DFT results

Within r²SCAN, tetragonal Cu2Co2PtNi in P4/mmm (biaxial ε∥ = -1%, (001) plane) is found to have a volume of 12 Å³ per atom.
monoclinic Li2ThSnSe4 in P2/m was studied in PET-OMat-S+D3(BJ) (machine-learned potential), where its volume equals 24 Å³ per atom.
trigonal GaAl2PAs2 in P3m1 (biaxial ε∥ = +2.4%, (0001) plane) was studied in r²SCAN, where its volume equals 23 Å³ per atom.
Within SevenNet-0+D3(BJ) (machine-learned potential), NaSbOCl4 in C2/m is found to have a volume of 24 Å³ per atom.
VSeTe in P3m1 was studied in rVV10, where its volume equals 24 Å³ per atom.
Within HSE06+D3(BJ), monoclinic ZrSnPtSe6 in Cm is found to have a volume of 23 Å³ per atom.
tetragonal InScTi2Ag2 in I4mm was studied in HSE06, where its volume equals 19 Å³ per atom.
ScRhCuSi2 in F222 was studied in r²SCAN, where its volume equals 15 Å³ per atom.
Within GGA-PBEsol, YRhTe in F-43m is found to have a volume of 22 Å³ per atom.
Within SevenNet-0 (machine-learned potential), cubic HfNiRhIn in F-43m is found to have a volume of 16 Å³ per atom.
CsRbHgGeSe4 in I222 was studied in WC, where its volume equals 30 Å³ per atom.
tetragonal ZnCdO2 in P4/mmm (uniaxial [001] strain of +2.4%) was studied in r2SCAN+D4, where its volume equals 12 Å³ per atom.
MgZn4Se5 in I-4 was studied in GGA-PBEsol, where its volume equals 23 Å³ per atom.
Within GGA-PBEsol, monoclinic SnSi3 in Cm (biaxial ε∥ = +1.5%, (001) plane) is found to have a volume of 24 Å³ per atom.
Ni2In3 in P-3m1 (+1% biaxial strain in the (11-20) plane) was studied in GGA-PBEsol, where its volume equals 18 Å³ per atom. In experiments on unstrained Ni2In3 (P-3m1), the volume is 17.65 Å³/atom (diffraction).
trigonal Al6P3As2Sb in P3m1 was studied in r²SCAN, where its volume equals 23 Å³ per atom.